Simulation summary

1. NaSnSb [P6₃mc], (101̄0) facet, 3.7 Å thick film: rSCAN ionisation energy 4.76 eV
2. matlockite PbFCl [P4/nmm], (100) surface, 6.0 Å film: HSE06@PBE ionisation energy 6.78 eV
3. NbVO₅ [Cm], (010) facet, 9.3 Å thick film: RPBE ionisation energy 6.52 eV
4. cubic K₂SiF₆ [Fm3̄m], (110) facet, 5.7 Å thick film: r2SCAN+D4 ionisation energy 8.71 eV
5. MgPbS₂ [Pmmn], (010) facet, 11.4 Å thick film: DFT-PBE ionisation energy 4.66 eV
6. α-GeTe, (112̄0) facet, 12.5 Å thick film: DFT-r2SCAN ionisation energy 4.75 eV
7. tetragonal HfO₂, (100) facet, 7.2 Å thick film: WC ionisation energy 5.80 eV
8. GeO [P4/nmm], sheet, 5 layers: r2SCAN+rVV10 ionisation energy 5.04 eV
9. Ge₂SSe [Pmc2₁], two-dimensional (2D) nanosheet, number of layers: 1: rev-vdW-DF2 ionisation energy 4.80 eV; vs experiment: Ge2SSe (alloy, Pnma): ionisation energy = 5.6 eV (XPS)
10. InGa₂PAs₂ [I4̄m2], (100) facet, 4.0 Å thick film: DFT-PBE ionisation energy 5.01 eV
11. Al₂PAs [R3m], (112̄0) facet, 6.0 Å thick film: PBE+D3 ionisation energy 5.25 eV
12. α-cristobalite SiO₂ [P4₁2₁2], (001) facet, 7.1 Å thick film: DFT-PBE ionisation energy 8.09 eV; vs experiment: SiO2 (amorphous): ionisation energy = 9.4 eV
13. B2 KCl [Pm-3m], (110) surface, 8.1 Å film: HSE06@PBE ionisation energy 6.54 eV; vs experiment: KCl (phase not stated): ionisation energy = 8.6 eV (valence band below vacuum level, electron absorption)
14. BAs [P3m1], sheet, 1 layer: HSE06@PBE ionisation energy 5.12 eV
15. In₃PSb₂ [Imm2], (010) facet, 13.4 Å thick film: HSEsol ionisation energy 5.01 eV
16. GaAlAs2 [Cm], (010) surface, 6.0 Å film: HSE06@PBE ionisation energy 5.55 eV
17. CaSO₄ [F4̄3m], (110) facet, 9.1 Å thick film: HSE06@PBE ionisation energy 7.98 eV
18. InGaAs₂ [P3m1], (112̄0) facet, 6.3 Å thick film: DFT-r2SCAN ionisation energy 5.47 eV
19. SnGeO4 [Cmmm], (100) surface, 12.9 Å film: DFT-PBEsol ionisation energy 7.99 eV
20. Al₃InAsSb₃ [R3m], (112̄0) facet, 13.0 Å thick film: DFT-r2SCAN ionisation energy 4.83 eV
21. TaIrTe₄, Nb substitutional on Ta (Nb_Ta) in a sheet, 16.7% Nb-doped: optB88-vdW ionisation energy 4.57 eV
22. Si2N2O [Cmc21], (110) surface, 9.4 Å film: DFT-PBE ionisation energy 6.92 eV
23. α-NaFeO2-type KBiS₂, (101̄0) facet, 4.8 Å thick film: PBE+D3 ionisation energy 3.76 eV
24. Sb₂SeTe₂ [Cm], (010) facet, 8.4 Å thick film: DFT-HSE06 ionisation energy 5.32 eV